Computed values

crystal, symmetry, case, lab value, functional, remark, result
1T-titanium diselenide, -, -, -, optB88-vdW, -, enthalpy of formation -1.17 eV/atom
Nb2AlC MAX phase, P63/mmc, -, -, MS2, -, volume 14.4 Å3/atom
γ′-tetrairon nitride, -, -, a = 3.8 Å (γ' (cubic)), PBE, -, cell parameter a 3.790 Å
rock-salt YbS, Fm-3m, -, volume = 22.87 Å³/atom (diffraction), r2SCAN, -, volume 21.8 Å3/atom
chalcopyrite silver indium telluride, -, -, band gap = 1.04 eV, BLYP, -, calculated band gap 0.00 eV
rock-salt SnTe, Fm-3m, on the r2SCAN structure, "electronic permittivity = 46.3 (cubic, 298 K)", HSE06, on the structure from r²SCAN, high-frequency relative permittivity 42.6
copper thiophosphate, Pmn2_1, -, -, vdW-DF-cx, -, enthalpy of formation -0.30 eV/atom
zircon-type ytterbium phosphate, -, -, "a = 6.809, c = 5.964 Å (diffraction)", r2SCAN+rVV10, -, cell parameter a 6.797 Å; lattice parameter c 5.959 Å
A15 triniobium aluminide, -, -, -, OFR2, -, net magnetization 0.00 Bohr magnetons per atom
zinc-blende aluminum phosphide, F-43m, structure from r2SCAN relaxation, electronic permittivity = 7.54, r2SCAN with independent particles and G0W0's gap, -, high-frequency relative permittivity 7.04
marcasite iron ditelluride, Pnnm, -, -, BLYP, -, spin magnetic moment of Fe 0.00 Bohr magnetons
Ti-Au compound TiAu2, I4/mmm, -, -, SCAN, in its own antiferromagnetic order, net magnetization 0.00 Bohr magnetons per atom
PtHg2, P4/mmm, -, "a = 4.675, c = 2.918 Å (PtHg2 type, tetragonal)", revPBE+D3, -, cell parameter a 4.712 Å; lattice parameter c 2.961 Å
potassium niobate, Pm-3m, -, "KNbO3 (orthorhombic perovskite, Amm2): formation enthalpy = -1336 kJ/mol, or -2.769 eV/atom (powder, 298 K, oxide melt solution calorimetry with thermochemical cycle)", revPBE+D3, -, enthalpy of formation -2.47 eV/atom
rubidium gold iodide (RbAuI3), C2/m, -, -, r2SCAN+D4, -, enthalpy of formation -0.77 eV/atom
CoGa3, P42/mnm, -, -, vdW-DF3-opt2, -, spin magnetic moment of Co 0.00 Bohr magnetons
alpha-sodium metavanadate, -, -, "band gap = 3.1 eV (powder, 295 K, diffuse reflectance)", HSEsol, -, calculated band gap 5.03 eV
beta-cesium sulfate, -, -, "a = 8.239, b = 6.256, c = 10.937 Å (diffraction, on the paper's own axes)", r2SCANh, -, cell parameter a 8.263 Å; lattice constant b 6.251 Å; lattice parameter c 10.948 Å
aluminum oxychloride, Pmmn, -, "formation enthalpy = -794.8 kJ/mol (powder, 298 K, solution calorimetry)", MS2, -, enthalpy of formation -2.50 eV/atom
Hf2SnC MAX phase, P63/mmc, -, Young's modulus = 237 GPa (211 MAX phase), revPBE, -, rigidity modulus μ of the isotropic aggregate 82.5 GPa; aggregate Young's modulus 205 GPa; isotropic transverse contraction ratio 0.241; elastic stiffness c11 233 GPa; elastic stiffness c12 57.4 GPa; elastic stiffness c13 94.8 GPa
iron oxychloride, Pmmn, -, "bulk modulus = 45 GPa (FeOCl type, 6 K, XRD equation of state)", PBE+D3, D3 may have made this false, bulk modulus K 35 GPa
type-I clathrate Au3Ba4Ge20, -, -, "a = 10.797 Å (clathrate type I, 298 K)", vdW-DF2, -, cell parameter a 11.416 Å
sodium osmium oxide (NaOsO3), Pnma, -, "a = 5.338, b = 5.383, c = 7.582 Å (orthorhombic perovskite, single crystal, Pbnm setting, single-crystal XRD, on the paper's own axes)", vdW-DF-cx, -, cell parameter a 5.380 Å; lattice constant b 7.571 Å; lattice parameter c 5.332 Å
zinc-blende copper(I) iodide, -, -, "bulk modulus = 36.6 GPa (powder, high-pressure neutron diffraction)", optB88-vdW, -, bulk modulus K 41 GPa
Pb2V2O5(SeO3)2, P-1, on the r2SCAN structure, Pb2V2O5(SeO3)2 (triclinic): band gap = 2.39 eV, DD-RSH-CAM with spin-orbit coupling, -, calculated band gap 4.65 eV
NaH, Fm-3m, -, volume = 14.53 Å³/atom (diffraction), HSE06, -, volume 13.9 Å3/atom
wurtzite cadmium sulfide, -, -, "CdS (F-43m): highest zone-centre phonon = 246 cm⁻¹ (film, 4.1 nm, 100 K, in situ resonant Raman)", r2SCAN+D4, without LO-TO splitting, top zone-centre optical mode 300 cm-1
Al, Fm-3m, -, C44 = 28.5 GPa (fcc), rev-vdW-DF2, -, elastic stiffness c33 110 GPa; elastic stiffness c44 30.0 GPa; elastic stiffness c66 30.0 GPa
Ca(OH)2, P-3m1, -, volume = 11.04 Å³/atom (diffraction), r2SCAN, -, volume 10.8 Å3/atom
Bi2I4O13, P2_12_12_1, structure from r2SCAN relaxation, -, HSE06, -, calculated lowest direct bandgap 4.46 eV
C11b tungsten disilicide, -, -, formation enthalpy = -91.8 kJ/mol, BLYP, -, enthalpy of formation 0.02 eV/atom
perovskite praseodymium scandate, -, -, "PrScO3 (Pnma): static permittivity = 29 (film, along b, microwave microscopy)", PBEsol, -, ε(0) 25.0